DFT results

PW91 run on wurtzite boron monoarsenide finished: formation energy per atom = -0.01 eV atom⁻¹
r²SCAN+D3(BJ) run on Cd2SnCuO4 (space group P4mm, tetragonal) finished: formation energy per atom = -0.98 eV atom⁻¹
LDA run on Sn2Si4C3Ge3 (space group P3m1) finished: formation energy per atom = 0.40 eV atom⁻¹
LDA run on B2 AgZn finished: formation energy per atom = -0.07 eV atom⁻¹ [observed: formation enthalpy -13 kJ/mol]
r²SCAN+D3(BJ) run on InAlGaAs3 (space group Cm) (remark: doubtful: it includes the strain energy of another functional's geometry) finished: formation energy per atom = -0.43 eV atom⁻¹
rev-vdW-DF2 run on HfTa3Si4 (space group Pmm2, orthorhombic) (remark: doubtful: it includes the strain energy of another functional's geometry) finished: formation energy per atom = -0.26 eV atom⁻¹
PET-OMAD-S+D3(BJ) (machine-learned potential) run on In4Te2SeS (space group P3m1) finished: formation energy per atom = -0.33 eV atom⁻¹
TPSS run on Hf2Ni (space group I4/mcm, tetragonal) (remark: doubtful: it includes the strain energy of another functional's geometry) finished: formation energy per atom = -0.34 eV atom⁻¹
PBE run on GaAl3O6 (space group Cm) finished: formation energy per atom = -2.72 eV atom⁻¹
PET-OMAD-S (machine-learned potential) run on ordered SnZnSe1.5Te0.5 (space group P4/mmm, tetragonal) finished: formation energy per atom = -0.31 eV atom⁻¹
PBEsol run on lead(II) titanate (space group Amm2, orthorhombic) finished: formation energy per atom = -2.39 eV atom⁻¹ [observed: PbTiO3 (distorted CaTiO3 type, P4mm): formation enthalpy -286.5 kcal/mol (298 K)]
MACE-MPA-0 (machine-learned potential) run on InGa3N3As (space group Amm2, orthorhombic) finished: formation energy per atom = -0.16 eV atom⁻¹
PBE+SOC run on delta-hafnium(III) nitride finished: formation energy per atom = -1.65 eV atom⁻¹ [observed: formation enthalpy -88.2 kcal/mol (B1, 298 K)]
PW91 run on ZrGe2SiO8 (space group P1, triclinic) (remark: doubtful: it includes the strain energy of another functional's geometry) finished: formation energy per atom = -2.32 eV atom⁻¹
PBE run on NiCd (space group P-6m2, hexagonal) (remark: doubtful: it includes the strain energy of another functional's geometry) finished: formation energy per atom = 0.22 eV atom⁻¹
PET-OMAD-S (machine-learned potential) run on SbB7N8 (space group P-6m2) (remark: doubtful: it includes the strain energy of another functional's geometry) finished: formation energy per atom = 0.25 eV atom⁻¹
PBE+U run on NaCuMnO2 (space group Pnma) finished: formation energy per atom = -1.20 eV atom⁻¹
PBE+D3 run on diantimony tritelluride (space group R-3m, rhombohedral) finished: formation energy per atom = -0.14 eV atom⁻¹ [observed: formation enthalpy -57 kJ/mol (trigonal)]
SevenNet-l3i5 (machine-learned potential) run on TlBiOSe (space group P4/mmm, tetragonal) finished: formation energy per atom = -0.22 eV atom⁻¹
vdW-DF-C09 run on ordered WS1.5Se0.5 (space group P3m1, trigonal) finished: formation energy per atom = -1.02 eV atom⁻¹
PET-OMat-S (machine-learned potential) run on SiAl6 (space group C2/m, monoclinic) finished: formation energy per atom = 0.06 eV atom⁻¹
PBE run on Cd6S3Se2Te (space group P3m1, trigonal) finished: formation energy per atom = -0.58 eV atom⁻¹
PBE run on La2ScLuO6 (space group Pm, monoclinic) finished: formation energy per atom = -3.49 eV atom⁻¹
MACE-MPA-0 (machine-learned potential) run on Ba2PbSnO6 (space group P4/mmm, tetragonal) finished: formation energy per atom = -2.07 eV atom⁻¹